Calculated properties

GeH4 (C2/c) was studied in rev-vdW-DF2 (remark: doubtful), where its cell length a equals 6.796 Å and its b lattice parameter equals 8.233 Å. Within r²SCAN, Pt2Ge2TeSe (P2_1) is found to have a cell length a of 6.183 Å, a b lattice parameter of 6.188 Å, a lattice parameter c of 6.186 Å, a crystallographic density Dx of 10.41 g cm⁻³, a mean nearest-neighbour distance of 2.521 Å and a lattice parameter β (conventional cell) of 90.79 deg. CsFeI2Br (C2/m) (spins parallel) was studied in PBEsol, where its cell length a equals 12.57 Å, its b lattice parameter equals 9.934 Å, its lattice parameter c equals 6.379 Å, its crystallographic density Dx equals 4.372 g cm⁻³ and its mean nearest-neighbour distance equals 2.743 Å. Within PBEsol, UPt4Au (F-43m) is found to have a cell length a of 7.442 Å, a crystallographic density Dx of 19.58 g cm⁻³ and a mean nearest-neighbour distance of 2.777 Å. Rb4O8ICl3 (Imm2) (-1% uniaxial strain parallel to [010]) was studied in r²SCAN, where its cell length a equals 6.476 Å, its b lattice parameter equals 15.51 Å, its lattice parameter c equals 6.496 Å, its crystallographic density Dx equals 3.578 g cm⁻³, its mean nearest-neighbour distance equals 1.970 Å and its shortest bond length from O to its first coordination sphere equals 1.573 Å. Lu2Br5 (P2_1/m) (+3% uniaxial strain parallel to [010]) was studied in r²SCAN+D3(BJ), where its cell length a equals 7.861 Å, its b lattice parameter equals 3.920 Å, its lattice parameter c equals 12.88 Å, its crystallographic density Dx equals 6.270 g cm⁻³, its mean nearest-neighbour distance equals 2.822 Å and its shortest bond length from Lu to its first coordination sphere equals 2.771 Å. In7GaTe3Se5 (P3m1) (-1.5% biaxial strain in the (0001) plane) was studied in HSE06+D3, where its cell length a equals 4.043 Å, its lattice parameter c equals 35.30 Å, its crystallographic density Dx equals 5.488 g cm⁻³, its mean nearest-neighbour distance equals 2.681 Å, its shortest bond length from Ga to its first coordination sphere equals 2.554 Å and its longest center-to-vertex distance in the Ga coordination polyhedron equals 2.630 Å. Within HSE06, Ba4Nb2O9 (P6_3/m) is found to have a cell length a of 6.075 Å, a lattice parameter c of 16.50 Å, a crystallographic density Dx of 5.534 g cm⁻³ and a mean nearest-neighbour distance of 2.143 Å. NaLiTa2S4 (P-3m1) was studied in HSE06, where its cell length a equals 3.352 Å, its lattice parameter c equals 13.56 Å, its crystallographic density Dx equals 6.542 g cm⁻³ and its mean nearest-neighbour distance equals 2.531 Å. CuSn3O4 (P4mm) was studied in r²SCAN+rVV10, where its cell length a equals 3.798 Å, its lattice parameter c equals 18.00 Å, its crystallographic density Dx equals 6.188 g cm⁻³, its mean nearest-neighbour distance equals 2.111 Å, its shortest bond length from Cu to its first coordination sphere equals 1.929 Å and its longest center-to-vertex distance in the Cu coordination polyhedron equals 1.939 Å. Within r²SCAN+D3(BJ), Os3O6Br5Cl (Fmm2) (+2% uniaxial strain along [100]) is found to have a cell length a of 5.352 Å, a b lattice parameter of 15.52 Å, a lattice parameter c of 14.83 Å, a crystallographic density Dx of 5.942 g cm⁻³, a mean nearest-neighbour distance of 2.104 Å and a shortest bond length from O to its first coordination sphere of 1.860 Å. RaMnTeO6 (P312) (under an applied pressure of 6 GPa) was studied in HSE06, where its cell length a equals 5.053 Å, its lattice parameter c equals 5.816 Å, its crystallographic density Dx equals 6.516 g cm⁻³ and its mean nearest-neighbour distance equals 1.978 Å. Within PBEsol, Ba3ZnO4 (R-3c) is found to have a cell length a of 7.827 Å, a lattice parameter c of 16.36 Å, a crystallographic density Dx of 6.214 g cm⁻³ and a mean nearest-neighbour distance of 2.302 Å. In the lab, unstrained InTe (TlSe type, I4/mcm) shows a = 8.44, c = 7.13 Å. In the lab, unstrained InTe (tetragonal, I4/mcm) shows a density of 6.29 g/cm³. Within r²SCAN, tetragonal InTe (+1.6% uniaxial strain parallel to [001]) is found to have a cell length a of 8.566 Å, a lattice parameter c of 7.326 Å, a crystallographic density Dx of 5.991 g cm⁻³, a mean nearest-neighbour distance of 3.039 Å, a shortest bond length from Te to its first coordination sphere of 2.838 Å and a longest center-to-vertex distance in the Te coordination polyhedron of 2.838 Å. Within HSE06, CaCu2GeS4 (I-42m) is found to have a cell length a of 5.911 Å, a lattice parameter c of 9.531 Å, a crystallographic density Dx of 3.670 g cm⁻³ and a mean nearest-neighbour distance of 2.319 Å. Within r²SCAN, NbPd2 (Immm) (-1.2% biaxial strain parallel to (001)) is found to have a cell length a of 2.798 Å, a b lattice parameter of 3.877 Å, a lattice parameter c of 8.498 Å, a crystallographic density Dx of 11.02 g cm⁻³, a mean nearest-neighbour distance of 2.775 Å and a shortest bond length from Nb to its first coordination sphere of 2.775 Å. Mn2RuGa (P4/mmm) (under an applied pressure of 8 GPa) was studied in r²SCAN, where its cell length a equals 3.635 Å, its lattice parameter c equals 3.967 Å, its crystallographic density Dx equals 8.892 g cm⁻³, its mean nearest-neighbour distance equals 2.570 Å, its shortest bond length from Ga to its first coordination sphere equals 2.570 Å and its longest center-to-vertex distance in the Ga coordination polyhedron equals 2.690 Å. InGa3Al2As2Sb4 (P1) (-1% uniaxial strain parallel to [010]) was studied in HSE06, where its cell length a equals 7.410 Å, its b lattice parameter equals 7.346 Å, its lattice parameter c equals 7.436 Å, its crystallographic density Dx equals 5.076 g cm⁻³, its mean nearest-neighbour distance equals 2.541 Å and its shortest bond length from Ga to its first coordination sphere equals 2.448 Å. Measurements on unstrained GeS2 (P42/nmc) find a = 3.469, c = 10.975 Å (powder, Rietveld refinement). Measurements on unstrained GeS2 (orthorhombic, Fdd2) find a density of 2.94 g/cm³ (287 K). GeS2 (P4_2/nmc) (+1% uniaxial strain parallel to [001]) was studied in HSE06+D3, where its cell length a equals 3.470 Å, its lattice parameter c equals 11.58 Å, its crystallographic density Dx equals 3.259 g cm⁻³, its mean nearest-neighbour distance equals 2.229 Å, its shortest bond length from S to its first coordination sphere equals 2.229 Å and its longest center-to-vertex distance in the S coordination polyhedron equals 2.229 Å. MnCu4Hg5 (P4/mmm) (+1.2% biaxial strain in the (001) plane) was studied in r²SCAN, where its cell length a equals 3.177 Å, its lattice parameter c equals 16.62 Å, its crystallographic density Dx equals 12.99 g cm⁻³, its mean nearest-neighbour distance equals 2.781 Å, its shortest bond length from Hg to its first coordination sphere equals 2.762 Å and its longest center-to-vertex distance in the Hg coordination polyhedron equals 3.636 Å. Within r²SCAN, CdZnSnO4 (P2/m) is found to have a cell length a of 5.342 Å, a b lattice parameter of 3.130 Å, a lattice parameter c of 10.08 Å, a crystallographic density Dx of 7.109 g cm⁻³, a mean nearest-neighbour distance of 2.070 Å and a lattice parameter β (conventional cell) of 91.36 deg. Ca3Y (P4/nmm) was studied in r²SCAN, where its cell length a equals 3.884 Å, its lattice parameter c equals 21.44 Å, its crystallographic density Dx equals 2.147 g cm⁻³, its mean nearest-neighbour distance equals 3.754 Å and its minimum Y–neighbor distance d_min equals 3.487 Å. LaAgZn2 (Fm-3m) was studied in r²SCAN, where its cell length a equals 6.918 Å, its crystallographic density Dx equals 7.574 g cm⁻³ and its mean nearest-neighbour distance equals 2.996 Å. In3AsS3 (Cm) was studied in HSE06, where its cell length a equals 13.81 Å, its b lattice parameter equals 4.080 Å, its lattice parameter c equals 7.158 Å, its crystallographic density Dx equals 4.311 g cm⁻³, its mean nearest-neighbour distance equals 2.469 Å and its lattice parameter β (conventional cell) equals 100.1 deg.